First-principles data

Task: estimate the DFT-LDA result for SnSi3 (space group P3m1) (+1.6% uniaxial strain along [11-20]).
Answer: computed band gap 0.0 eV

Q: What does GW (G₀W₀@PBE) give for wurtzite ZnTe (space group P63mc)?
A: The computed band gap is 1.9 eV.
Experimentally, ZnTe (P63mc) has a band gap of 2.3 eV (nanostructure, micro-photoluminescence of single nanowires at room temperature).

Q: What does HSE give for K2PdCl4 (space group P4/mmm) (+3.6% biaxial strain in the (100) plane, other dimensions held)?
A: The computed band gap is 2.8 eV.
As measured, unstrained K2PdCl4 (P4/mmm) has an optical gap of 1.83 eV (single crystal, 8 K, optical absorption).

Task: estimate the r²SCAN result for RuCo4Si10 (space group Immm) (+1.5% biaxial strain in the (001) plane).
Answer: computed band gap 0.0 eV